Calculated properties

When LuCuSn in No. 186 ((101̄0)-plane biaxial strain: +1.6%) is calculated with GGA-PBEsol, the atomic volume is 20.3 Å³ per atom.
We ran r²SCAN on MgZnO₂ in No. 166 and found that its atomic volume is 9.5 Å³ per atom.
When CoRu in No. 166 is calculated with PET-OMat-S (machine-learned potential) (remark: not the ground state), the atomic volume is 12.4 Å³ per atom.
When In₃P₂As in No. 21 (uniaxial strain ∥ [010]: +1%) is calculated with GGA-PBE, the atomic volume is 27.5 Å³ per atom.
When Nb₂VRe in No. 10 is calculated with MACE-MPA-0 (machine-learned potential), the atomic volume is 16.1 Å³ per atom.
We ran LDA on SnSi₃ in No. 6 and found that its atomic volume is 22.5 Å³ per atom.
When Sc2Ga2Al3N7 in Cm is calculated with PET-OMAD-S+D3(BJ) (machine-learned potential), the atomic volume is 9.3 Å³ per atom.
When Sn₄PtSe₁₀ in No. 164 (uniaxial strain ∥ [112̄0]: +1%) is calculated with r²SCAN+rVV10, the atomic volume is 25.4 Å³ per atom.
When HfTiGe₂ in No. 65 ((100)-plane biaxial strain: +2.25%) is calculated with GGA-PBEsol, the atomic volume is 17.3 Å³ per atom.
When CuZr in No. 8 is calculated with EAM (force field) (remark: doubtful: it relaxed to a cell whose proportions differ from the given one's by over 8%), the atomic volume is 18.2 Å³ per atom.
When MgZn3S4 in Pm (Pm order with 42% unlike pairs) is calculated with GGA-PBEsol, the atomic volume is 20.0 Å³ per atom.
When HfTiVN₃ in No. 164 is calculated with PET-OMAD-S (machine-learned potential), the atomic volume is 9.7 Å³ per atom.
We ran rev-vdW-DF2 on InB2N3 in P63/mmc and found that its atomic volume is 12.3 Å³ per atom.
We ran r²SCAN on FeCoPt2 in Cmmm and found that its atomic volume is 13.6 Å³ per atom.
When Ti3W2Al11 in P4mm is calculated with GGA-PBE, the atomic volume is 15.5 Å³ per atom.
As measured, CdCr2O4 (Fd-3m) has a volume of 11.34 Å³/atom (diffraction). We ran GGA-PBEsol on cubic spinel CdCr₂O₄ (ferromagnetically ordered) and found that its atomic volume is 11.3 Å³ per atom.
In experiments on unstrained K3NaCr2O8 (P-3m1), the volume is 15.96 Å³/atom (diffraction). We ran GGA-PBEsol on glaserite-type K₃NaCr₂O₈ ((101̄0)-plane biaxial strain: +1%) and found that its atomic volume is 15.9 Å³ per atom.
In experiments on unstrained CuS (P63/mmc), the volume is 16.96 Å³/atom (295 K, diffraction). When CuS in No. 131 (uniaxial strain ∥ [110]: +0.5%) is calculated with GGA-PBE, the atomic volume is 18.4 Å³ per atom.
We ran SevenNet-l3i5 (machine-learned potential) on CoNi2SO6 in R3 and found that its atomic volume is 9.7 Å³ per atom.
We ran GGA-PBE on W6ZnSiSe6 in P-6 (at 9 GPa) and found that its atomic volume is 17.0 Å³ per atom.
Experimentally, InVO4 (Cmcm) has a volume of 13.53 Å³/atom (diffraction). We ran GGA-PBE on InVO₄ in No. 141 and found that its atomic volume is 12.8 Å³ per atom.
When GeSi3 in P-4m2 (+3% biaxial strain in the (100) plane) is calculated with LDA, the atomic volume is 21.0 Å³ per atom.
When ZnSiN₂ in No. 156 is calculated with PBE+D3, the atomic volume is 10.6 Å³ per atom.
We ran PBE+D3(BJ) on NbW₂MoS₈ in No. 25 ((010)-plane biaxial strain: -2%) and found that its atomic volume is 17.0 Å³ per atom.
We ran AM05 on HfTa₂C₃ in No. 164 and found that its atomic volume is 11.3 Å³ per atom.
In experiments on unstrained CrB (Cmcm), the volume is 8.50 Å³/atom (diffraction). We ran CHGNet 0.3.0 (machine-learned potential) on tetragonal CrB (uniaxial strain ∥ [100]: -1%) and found that its atomic volume is 8.3 Å³ per atom.
When Hf₂GeTiO₈ in No. 115 is calculated with GGA-PBE, the atomic volume is 10.8 Å³ per atom.
When GaAl₄P₅ in No. 8 ((001)-plane biaxial strain: +1%) is calculated with PET-OMAD-S+D3(BJ) (machine-learned potential), the atomic volume is 20.1 Å³ per atom.
When BaSrTi₂O₆ in No. 225 (uniaxial strain ∥ [001]: -1.6%) is calculated with GGA-PBE, the atomic volume is 12.6 Å³ per atom.
When GeSiO4 in P2 is calculated with PET-MAD-S 1.6 (machine-learned potential), the atomic volume is 13.2 Å³ per atom.
When ZrGeSi₂O₈ in No. 5 ((100)-plane biaxial strain: -4.5%) is calculated with rigid-ion Morse (force field), the atomic volume is 14.8 Å³ per atom.
When Ti₄NbN₅ in No. 12 ((010)-plane biaxial strain: -1%) is calculated with GFN1-xTB (tight binding), the atomic volume is 8.5 Å³ per atom.